Within DFT (r2SCAN), delafossite copper indium oxide (R-3m) is found to have a lattice parameter a of 3.312 Å and a cell length c of 17.38 Å. When it is measured, a = 3.292, c = 17.388 Å (delafossite).

A sheet of Bi2Sb2SeSTe4 (Cm) (1 layer) was studied in PBE0@PBE, where its calculated E_gap equals 1.82 eV.

Within DFT (PBE), neutral Ir on the Os site in Li2IrOsO6 (R-3) (40-atom simulation cell) is found to have an electronic density of states near the Fermi level (within about 0.4 eV) of 0.485 states/eV per atom.

Within DFT (PBEsol), a neutral P-on-Cr antisite in WCr2P3 (P-6m2) (24-atom cell) is found to have a mean radial displacement of the defect's first coordination shell (positive outward) of 0.051 Å and a maximum host-atom displacement of 0.112 Å.

Within DFT (PBEsol), a (110) slab of HfNF (F-43m) (t_film = 9.1 Å) is found to have a conduction band minimum below the vacuum level of 1.91 eV.

Within DFT (PBE), ZrTiC2 (R-3m) is found to have an electronic density of states near the Fermi level (within about 0.2 eV) of 0.151 states/eV per atom and a mean carrier speed at the Fermi energy of 5.530 10⁵ m/s.

Sc2YInO6 (R3) was studied in DFT (PBEsol) (remark: doubtful: it includes the strain energy of another functional's geometry), where its formation energy per atom equals -3.09 eV per atom.

ordered PbS0.5Se0.5 (R-3m) was studied in hybrid DFT (HSE06), where its calculated Eg^dir equals 0.700 eV. Experimentally, PbS0.5Se0.5 (alloy, Fm-3m) has a band gap of 0.33 eV (300 K).

Within WC, a (100) slab of LaRh2As2 (P4/nmm) (t_film = 4.3 Å) is found to have an electronic density of states near the Fermi level (within about 0.2 eV) of 0.897 states/eV per atom.

Within DFT (PBE), a (110) slab of LiPS3 (C2/m) (t_film = 16.9 Å) is found to have a surface energy of 0.04 J m⁻².

Within DFT (PBEsol), a (11-20) slab of Pb3SSeTe (P3m1) (t_film = 10.9 Å) is found to have a VBM depth below vacuum of 4.60 eV.

ordered Pt2Si0.5Ge0.5 (Cmmm) was studied in PET-OMAD-S (machine-learned potential), where its polycrystalline shear modulus in the Voigt-Reuss-Hill approximation equals 50.96 GPa, its Young's modulus E in the Hill approximation equals 141.2 GPa, its polycrystalline Poisson's ratio ν (Hill average) equals 0.385, its polycrystalline longitudinal sound velocity equals 4.204 km/s, its vt (polycrystal) equals 1.819 km/s and its ΘD (elastic) equals 243.6 K.

Nb3Al8 (C2/m) was studied in DFT (PBE), where its V/N equals 16.2 Å^3/atom.

Within DFT (r2SCAN), a neutral vacant N site (next to 6 Ti) in ordered Hf0.25Ti0.75N (R-3m) (relative to the pure elements, supercell of 32 atoms) is found to have a defect formation enthalpy ΔHf of 3.12 eV.

Within WC, diamond-cubic germanium (Fd-3m) is found to have an electronic density of states near the Fermi level (within about 0.4 eV) of 0.042 states/eV per atom, a polycrystalline shear modulus in the Voigt-Reuss-Hill approximation of 46.62 GPa, a Young's modulus E in the Hill approximation of 113.9 GPa, a C11 of 114.1 GPa, a C12 of 45.24 GPa and a C44 of 57.13 GPa. When it is measured, the shear modulus is 54.8 GPa, the Young's modulus is 138 GPa, the C11 is 124 GPa (diamond, 298 K, ultrasound), the C12 is 48.3 GPa (single crystal, 298 K, adiabatic) and the C44 is 68 GPa (diamond, 300 K).

Within SCAN, rock-salt KCl (Fm-3m) is found to have a calculated Eg^dir of 5.675 eV. Experiment gives it a band gap of 8.7 eV.

Within DFT (PBE), dhcp Pd (P63/mmc) is found to have an electronic density of states near the Fermi level (within about 0.2 eV) of 2.118 states/eV per atom and a mean carrier speed at the Fermi energy of 2.388 10⁵ m/s.

Within DFT (r2SCAN), a (100) slab of orthorhombic TaNi3 (t_film = 6.4 Å) (remark: doubtful: it includes the strain energy of another functional's geometry) is found to have a surface energy of 2.46 J m⁻².

A Ga-for-In substitution in InAlAsSb (R3m) (site fraction 1/7) was studied in DFT (PBE), where its lattice parameter a equals 4.373 Å, its cell length c equals 21.32 Å, its mean dopant–neighbour distance over the 4 closest atoms equals 2.586 Å and its relative variation of the volume per atom equals -1.471 %.

A (010) slab of oP10-iron tetraboride (t_film = 7.9 Å) was studied in DFT (PBE), where its total magnetic moment per atom equals 0.08 μB per atom.

Within DFT (LDA), ordered HgS0.5Te0.5 (R3m) is found to have a V/N of 28.8 Å^3/atom.

ordered Ga0.25Al0.75N (R-3m) was studied in DFT (PBE), where its lattice parameter a equals 2.914 Å and its cell length c equals 28.58 Å.

Au4CuAgSn6 (P3m1) was studied in MACE-MPA-0 (machine-learned potential), where its B0 equals 66 GPa.

The (0001) surface of α-quartz SiO2 (P3221) (7.4 Å film) was studied in PET-OMat-S (machine-learned potential), where its surface energy equals 2.24 J m⁻². Experimentally, SiO2 (quartz, P3121) has a mean surface energy of 0.78 J/m² (powder).

A Cd-for-Sc substitution (site 1 of 2) in GaSc3O6 (R-3) (site fraction 1/12) was studied in r2SCAN+rVV10, where its net spin magnetisation per cell equals 1 μB and its maximum spin magnetic moment on a single atom equals 0.106 μB.

A neutral native As interstitial in ordered AlP0.25As0.75 (Amm2) (64-atom simulation cell) was studied in DFT (PBE), where its calculated max. energy gap near EF equals 0.858 eV and its calculated E_gap (HOMO-LUMO) equals 0.000 eV.

Within rVV10, Al2PAs (P3m1) is found to have a V/N of 22.4 Å^3/atom.

Within DFT (PBE), a neutral vacant In site (site 1 of 2) in In2Al5P7 (Cm) (relative to the pure elements, supercell of 42 atoms) is found to have a defect formation enthalpy ΔHf of 3.59 eV.

A Se-for-N substitution in TaNbCN (P3m1) (25% Se substitution) was studied in DFT (r2SCAN) (remark: doubtful: the average over energy may be far from the value at the Fermi level itself, and can even change the other way), where its electronic density of states near the Fermi level (within about 0.4 eV) equals 0.440 states/eV per atom.

Li2CaAg3 (P-3m1) was studied in PBE+D3(BJ) (remark: doubtful: it includes the strain energy of another functional's geometry), where its excess enthalpy over a mechanical mixture of Pm-3m LiAg and Pm-3m CaAg equals 45.66 meV atom⁻¹.

Within EAM (force field), Ag3Al (Pmmn) is found to have a V/N of 17.1 Å^3/atom.

Sc3AlInN5 (Imm2) was studied in DFT (PBE) (remark: doubtful: it includes the strain energy of another functional's geometry), where its formation energy per atom equals -1.29 eV per atom.